| compound | space group | system | theory | remark | result | measured |
|---|---|---|---|---|---|---|
| GaInAl2N4 | C2/m, No. 12 | under uniaxial strain of +1.5% in the [001] direction | DFT (PBEsol) | - | E$_{strain}$ 2.160 meV/atom; longitudinal stress in uniaxial tension (+) or compression (−) 4.688 GPa | - |
| Ba2LaNbO6 | C2/m | -1.5% uniaxial strain along [010] | r2SCAN meta-GGA | - | E$_{strain}$ 1.804 meV/atom; longitudinal stress in uniaxial tension (+) or compression (−) -2.222 GPa | - |
| BeZnGe2N4 | Aem2 | - | HSE06 hybrid DFT | - | calculated energy gap 3.49 eV | - |
| Zr$_{4}$C$_{2}$TeSe | No. 187 | - | DFT (PBEsol) | - | electronic density of states near the Fermi level (within about 0.2 eV) 0.217 states/eV per atom; G$_{VRH}$ 107.5 GPa; Hill Young's modulus E$_{H}$ 262.5 GPa; elastic tensor component C$_{11}$ 275.3 GPa; elastic tensor component C$_{12}$ 81.57 GPa; elastic tensor component C$_{13}$ 101.6 GPa | - |
| InAlSe$_{2}$ | No. 123 | - | PET-OMat-S (machine-learned potential) | without LO-TO splitting | highest phonon wavenumber at q = 0 (without LO–TO splitting) 143 1/cm | - |
| ZrMnGaC | P-6m2 | on the lattice of TiMnGaC | r2SCAN meta-GGA | - | electronic density of states near the Fermi level (within about 0.2 eV) 0.561 states/eV per atom; spin polarization around the Fermi energy -36.83 %; max. atomic spin moment m$_{s}$ 1.792 μB | - |
| CsVSe$_{2}$ | No. 15 | FM | r2SCAN meta-GGA | - | electronic density of states near the Fermi level (within about 0.4 eV) 0.615 states/eV per atom; spin polarization around the Fermi energy 20.58 %; max. atomic spin moment m$_{s}$ 1.153 μB | - |
| Sc$_{2}$TiPd | No. 123 | cell parameters taken from Sc$_{2}$ZrPd | DFT-LDA | doubtful | electronic density of states near the Fermi level (within about 0.2 eV) 1.275 states/eV per atom; average band velocity magnitude at E$_{F}$ 2.476 10⁵ m/s | - |
| MnAl12 | Im-3 | -1.5% uniaxial strain along [111] | MACE-MPA-0 (machine-learned potential) | - | E$_{strain}$ 1.402 meV/atom; longitudinal stress in uniaxial tension (+) or compression (−) -1.928 GPa | - |
| TiNi$_{4}$Al$_{5}$ | No. 123 | - | DFT (PBEsol) | without LO-TO splitting | highest phonon wavenumber at q = 0 (without LO–TO splitting) 373 1/cm | - |
| ZrIr3Ga2 | P4/mmm | at 5 GPa | r2SCAN meta-GGA | - | isotropic Poisson ratio (VRH) 0.328; aggregate compressional wave velocity V$_{P}$ 5.083 km s⁻¹; v$_{t}$ (polycrystal) 2.571 km s⁻¹; elastic-constant Debye temperature T$_{D}$ 350.0 K | - |
| cupric oxide | No. 225 | - | LDA+U | - | electronic density of states near the Fermi level (within about 0.2 eV) 0.629 states/eV per atom; average band velocity magnitude at E$_{F}$ 5.269 10⁵ m/s; G$_{VRH}$ 33.72 GPa; Hill Young's modulus E$_{H}$ 96.38 GPa; elastic tensor component C$_{11}$ 245.8 GPa; elastic tensor component C$_{12}$ 217.1 GPa | CuO (C2/c): shear modulus 47 GPa (polycrystal, measured elastic data extrapolated to full density), Young's modulus 125 GPa (polycrystal, measured elastic data extrapolated to full density) |
| Mn5Ga2Ge | I-4m2 | +2% biaxial strain in the (001) plane, other dimensions held | DFT (PBEsol) | not the ground state | mean nearest-neighbour distance 2.559 Å; shortest center-to-vertex distance in the Mn coordination polyhedron 2.558 Å; longest Mn–X distance (X = first-shell neighbor) 2.679 Å | - |
| Au$_{3}$Pd$_{7}$ | No. 12 | - | HSE06 hybrid DFT | - | electronic density of states near the Fermi level (within about 0.2 eV) 0.646 states/eV per atom | - |
| W$_{3}$Ta$_{2}$NbAl$_{2}$ | No. 6 | - | rSCAN | - | electronic density of states near the Fermi level (within about 0.2 eV) 0.876 states/eV per atom | - |
| Ga$_{2}$ScAl$_{3}$N$_{4}$P$_{2}$ | No. 8 | - | N12 | - | V/N 13.9 Å3/atom | - |
| CdSn5O6 | - | sheet, -0.8% biaxial strain in its plane | r2SCAN meta-GGA | - | calculated E$_{g}$^dir 1.685 eV | - |
| Y$_{2}$CrMoCSi$_{2}$ | No. 8 | - | DFT-LDA | - | calculated energy gap 0.00 eV | - |
| SrCa7Ni4 | P1 | +4.5% biaxial strain in the (100) plane | r2SCAN meta-GGA | - | unit-cell edge length a 7.303 Å; cell parameter along the b axis 7.585 Å; c 8.169 Å; density 2.634 g/cm³; mean nearest-neighbour distance 2.711 Å; shortest center-to-vertex distance in the Ni coordination polyhedron 2.286 Å | - |
| MgPbZn2Te4 | Amm2 | on the lattice of MgCdZn2Te4 | r2SCAN meta-GGA | - | conduction-band effective mass 0.20 m_e | - |
| MgZr8 | P6/mmm | - | r2SCAN+SOC | - | V/N 22.7 Å3/atom | - |
| AgCuAuI$_{2}$Br$_{2}$ | No. 39 | - | PET-OMat-S (machine-learned potential) | - | bulk modulus K 14 GPa | - |
| GaSc$_{2}$N$_{3}$ | No. 63 | (100) plane strained biaxially by -3% | r2SCAN meta-GGA | - | longest Ga–X distance (X = first-shell neighbor) 2.186 Å; strain along the (100) plane normal 3.593 % | - |
| CdHg$_{4}$Te$_{5}$ | No. 82 | - | PET-OMAD-S (machine-learned potential) | - | bulk modulus K 38 GPa | - |
| LaYAl2O6 | Imm2 | at 6 GPa | r2SCAN meta-GGA | - | V/N 10.2 Å3/atom | - |
| UCu$_{2}$P$_{2}$O$_{10}$ | No. 12 | - | PBEsol+U | doubtful | conduction-band effective mass 2.55 m_e | - |
| PbCd3S4 | Pm | +2.25% biaxial strain in the (001) plane, other dimensions held | r2SCAN meta-GGA | - | direction-averaged hole mass m$_{h}$ (harmonic mean) 0.872 m_e; E$_{strain}$ 8.598 meV/atom; average in-plane normal stress (+ tensile, − compressive) 2.388 GPa | - |
| CuAl | No. 221 | - | DFT (PBEsol) | without LO-TO splitting | highest phonon wavenumber at q = 0 (without LO–TO splitting) 257 1/cm | - |
| BaSnHf2O6 | Fm-3m | - | HSE06 hybrid DFT | - | calculated energy gap 3.75 eV | - |
| Cd$_{5}$BeS$_{5}$Se | No. 8 | - | DFT-LDA | - | calculated E$_{g}$^dir 0.969 eV | - |
| Sr$_{2}$Ca$_{2}$Ga$_{3}$GeN$_{4}$ | No. 6 | - | HISS | - | V/N 17.1 Å3/atom | - |
| ScMn$_{2}$Al$_{5}$ | No. 139 | (001) plane strained biaxially by -0.8% | r2SCAN meta-GGA | - | unit-cell edge length a 3.944 Å; c 15.69 Å; density 3.943 g/cm³; mean nearest-neighbour distance 2.629 Å; shortest center-to-vertex distance in the Al coordination polyhedron 2.576 Å; longest Al–X distance (X = first-shell neighbor) 2.921 Å | - |